DFT results

According to SevenNet-l3i5+D3(BJ) (machine-learned potential), TiGe<sub>3</sub>O<sub>8</sub> [Immm, no. 71] has a mean atomic volume of 9.8 Å^3/atom.
At the GFN1-xTB (tight binding) level, Al<sub>2</sub>Ga<sub>5</sub>InN<sub>8</sub> [P-42m, no. 111] shows a mean atomic volume of 13.2 Å^3/atom.
According to vdW-DF-C09, Co2PtNiSi4 [Pm] (-1% biaxial strain in the (010) plane) has a mean atomic volume of 12.5 Å^3/atom.
According to PET-OMat-S (machine-learned potential), AlBP<sub>2</sub> [R3m, no. 160] (external pressure of 3 GPa) has a mean atomic volume of 15.7 Å^3/atom.
According to r2SCAN, Sc<sub>2</sub>GaB<sub>3</sub>Sb<sub>6</sub> [P3m1, no. 156] has a mean atomic volume of 23.0 Å^3/atom.
According to PBE, α-Ge<sub>3</sub>N<sub>4</sub> has a mean atomic volume of 12.8 Å^3/atom.
At the LAK level, CaB<sub>2</sub>SnO<sub>6</sub> [R-3, no. 148] shows a mean atomic volume of 11.1 Å^3/atom. In experiments on it, the volume is 10.96 Å³/atom (diffraction).
At the PBEsol level, TaSbO<sub>5</sub> [P2/m, no. 10] (biaxially strained by +2.4% in the (001) plane) shows a mean atomic volume of 12.7 Å^3/atom.